Simulation summary

Within HSE, orthorhombic K₂LiGaAs₂ (space group Cmce) is found to have a theoretical largest E_g near the Fermi energy of 1.558 eV and a theoretical E_gap (HOMO-LUMO) of 1.558 eV.

A neutral vacant tin site (Va_Sn) (site 1 of 3) in monoclinic CdSn₃Zn₂O₆ (space group Pm) (periodic cell with 24 atoms) was studied in GW (G₀W₀@PBEsol), where its theoretical largest E_g near the Fermi energy equals 1.296 eV and its theoretical E_gap (HOMO-LUMO) equals 1.296 eV.

Within HSE, vanadium replacing silicon (site 2 of 2) in monoclinic SiO₂ (space group C2/c) (substituted fraction x = 1/18) is found to have a theoretical largest E_g near the Fermi energy of 2.994 eV, a theoretical E_gap (HOMO-LUMO) of 2.994 eV, a net spin magnetization integrated over the cell of 1 μB and a largest on-site spin moment of 0.786 μB. When undoped SiO2 (phase not stated) is measured, the band gap is 9.0 eV (300 K).

Within HSE, tetragonal Rb₂NaHoF₆ (space group I4/m) is found to have a theoretical largest E_g near the Fermi energy of 7.495 eV, a theoretical E_gap (HOMO-LUMO) of 7.495 eV and a largest on-site spin moment of 3.933 μB.

Within HSEsol, a neutral Sn vacancy (site 3 of 3) in MgSn3Zn2O6 (space group Cm) (24-atom cell) is found to have a theoretical largest E_g near the Fermi energy of 1.834 eV and a theoretical E_gap (HOMO-LUMO) of 0.985 eV.

Within DD-PBE0, antimony replacing indium (Sb_In) in 3R-AgInO₂ (doped with 14.3% antimony) is found to have a theoretical largest E_g near the Fermi energy of 1.238 eV and a theoretical E_gap (HOMO-LUMO) of 1.238 eV. Experiment gives undoped AgInO2 (3-layer polytype, R-3m) a band gap of 2.05 eV (powder, diffuse reflectance).

Within GW (G₀W₀@PBEsol), beta-InSe is found to have a theoretical largest E_g near the Fermi energy of 1.025 eV and a theoretical E_gap (HOMO-LUMO) of 1.025 eV. As measured, it has a band gap of 1.34 eV (single crystal, 17 K, optical absorption edge).

Within r2SCAN0, antimony replacing selenium (Sb_Se) (4-fold site) in monoclinic CaY₂Se₄ (space group P2/m) (substituted fraction x = 1/16) is found to have a theoretical largest E_g near the Fermi energy of 1.588 eV, a theoretical E_gap (HOMO-LUMO) of 1.588 eV, a net spin magnetization integrated over the cell of 1 μB and a largest on-site spin moment of 0.463 μB.

Germanium replacing niobium (Ge_Nb) in tetragonal LaNbO₄ (substituted fraction x = 1/8) was studied in HSE, where its theoretical largest E_g near the Fermi energy equals 5.129 eV, its theoretical E_gap (HOMO-LUMO) equals 0.296 eV, its net spin magnetization integrated over the cell equals 1 μB and its largest on-site spin moment equals 0.204 μB. Measurements on LaNbO4 (C2/c) find an optical gap of 4.35 eV (from a fit that allows for excitons, at an unstated temperature, by diffuse reflectance, on a powder).

tetragonal Be₂GeSiP₄ (space group I4̄) was studied in HSE, where its theoretical largest E_g near the Fermi energy equals 1.627 eV and its theoretical E_gap (HOMO-LUMO) equals 1.627 eV.

A neutral vacant selenium site (Va_Se) (next to 3 Cr and 1 Zn) in rhombohedral Zn₂Cr₃GaSe₈ (space group R3̄m) (periodic cell with 28 atoms) was studied in HSE (remark: not the ground state; doubtful: the moment doesn't fit the electron count, so bands are partly filled on this k-mesh), where its theoretical largest E_g near the Fermi energy equals 0.321 eV, its theoretical E_gap (HOMO-LUMO) equals 0.000 eV, its net spin magnetization integrated over the cell equals 19.75 μB and its largest on-site spin moment equals 3.534 μB.

Within HSE, the neutral helium interstitial (Heᵢ) in tetragonal CdAl₂Te₄ (space group P4̄2m) (periodic cell with 28 atoms) is found to have a theoretical largest E_g near the Fermi energy of 2.223 eV and a theoretical E_gap (HOMO-LUMO) of 2.223 eV.